Calculated properties

RaSnWO6 (radium tin tungsten oxide) (space group Cmcm) by r2SCAN => ΔHf -2.39 eV per atom
LuMg(NO3)5 (space group P1) by GW (G0W0 from r2SCAN) => calculated bandgap 8.28 eV
MgMo2Se7 (space group P1) by r2SCAN+rVV10 => calculated density 5.23 g cm⁻³, signed distance to the hull of all other phases (positive above) 170 meV per atom, cohesion energy 3.86 eV per atom
BaMnTaN3 (barium manganese tantalum nitride) (space group Pnma) by r2SCAN => largest site-resolved magnetic moment 3.86 μB, Js 0.00 T, magnetic energy difference ΔE = E_other − EFM (lowest-energy other order) -98 meV per magnetic atom
ScMg3TiSb4 (space group P3m1) by r2SCAN+rVV10 => cell volume per atom 24.6 Å³/atom
WSe3 (tungsten triselenide) (space group Immm) by r2SCAN+rVV10 => magnetic moment 0.00 μ_B/atom
Tm3Rh8Sb4 (thulium rhodium antimonide) (space group Fm-3m) by r2SCAN => cell volume per atom 17.7 Å³/atom
LiScMg2Cr4Si4 (space group Pm) by r2SCAN => magnetic moment 1.25 μ_B/atom
Ca2BeO3 (calcium beryllium oxide) (space group Cmcm) by r2SCAN => K0 121 GPa
Zn3WO6 (space group P63/mcm) by r2SCAN => calculated minimum direct energy gap 2.56 eV
Pb2TiO3 (space group P-3) by r2SCAN+U+rVV10 => calculated density 7.74 g cm⁻³, signed distance to the hull of all other phases (positive above) 115 meV per atom, density of states at the Fermi level 0.04 per eV per atom
V3O7 (trivanadium heptaoxide) (space group P1) by r2SCAN => cell volume per atom 11.2 Å³/atom
LiFe4N4 (lithium iron nitride) (space group P-43m) by r2SCAN => cell volume per atom 10.4 Å³/atom
Li5Fe7O3F13 (space group P1) by r2SCAN+U => calculated density 3.75 g cm⁻³, signed distance to the hull of all other phases (positive above) 61 meV per atom
GdMo5O8 (gadolinium molybdenum oxide) (space group P2_1/c) by r2SCAN+U => magnetic moment 0.00 μ_B/atom
Si6B7P7H36 (space group R3m) by r2SCAN => magnetic moment 0.00 μ_B/atom
BaFe2TiO6 (barium iron titanium oxide) (space group R3m) by r2SCAN+U => calculated density 5.43 g cm⁻³, signed distance to the hull of all other phases (positive above) 30 meV per atom
inverse trirutile Cr2WO6 (space group P42/mnm) by a test of r2SCAN+U's magnetic order (no splitting calculated) => mean AM spin splitting at the HSE06 level 0.000 eV
CdZnSe2 (cadmium zinc selenide) (space group P-4m2), light: lamp, lifetime: 1, gap: HSE06, bands: semilocal, shift: 0.09 by HSE06, with r2SCAN's spin-orbit correction and a shift set by hand (remark: with an input set by hand) => calculated cell absorber Eg 1.77 eV; vs expt.: CdZnSe2 (alloy, F-43m): band gap = 2.1 eV (experimental value quoted from Adachi's 2009 compilation)
Ni2Sb2Se5 (space group P2/m) by r2SCAN+rVV10 => ΔHf -0.20 eV per atom
Ti3MnFe4Co4AlSi3 (space group Fm-3m) by r2SCAN => ΔHf -0.48 eV per atom
La3Si3Sb (space group Cmcm) by r2SCAN => calculated density 5.42 g cm⁻³, signed distance to the hull of all other phases (positive above) 65 meV per atom, cohesion energy 4.97 eV per atom, density of states at the Fermi level 0.44 per eV per atom
W2Si2O7 (space group C2/m) by r2SCAN+U => magnetic moment 0.00 μ_B/atom
Bi4O7 (bismuth oxide) (space group P-1) by r2SCAN => ΔHf -1.20 eV per atom
Pb3S (lead sulfide) (space group C2/m) by r2SCAN+rVV10 => calculated bandgap 0.00 eV
Mn3NiSi4 (manganese nickel silicide) (space group P2_1) by r2SCAN => signed distance to the hull of all other phases (positive above) 28 meV per atom
LaAlO3 (lanthanum aluminum oxide) (space group P-1) by r2SCAN => ΔHf -3.48 eV per atom; vs expt.: LaAlO3 (perovskite, R-3c): formation enthalpy = -1801.6 kJ/mol, or -3.7345 eV/atom (298 K)
LiBe3BO5 (space group P21), ion: Li, by: vacancy, directions: 1 by r2SCAN (on a learned potential's structures, which DFT didn't relax again where its forces were small, with any size correction from that potential's own relaxations) => V_Li hopping barrier E_mig for the easiest percolating pathway 2.23 eV
Cs3Fe3Os4O16 (cesium iron osmium oxide) (space group P-43m) by r2SCAN+U => ΔHf -1.50 eV per atom
SrLa2NiTe5 (space group P21/m) by r2SCAN => cell volume per atom 31.0 Å³/atom
MnFe3In4O12 (manganese iron indium oxide) (space group C2/c) by r2SCAN+U+rVV10 => K0 184 GPa
Ca3TiOS4 (space group P-1) by r2SCAN => calculated density 2.83 g cm⁻³, signed distance to the hull of all other phases (positive above) 69 meV per atom, cohesion energy 5.22 eV per atom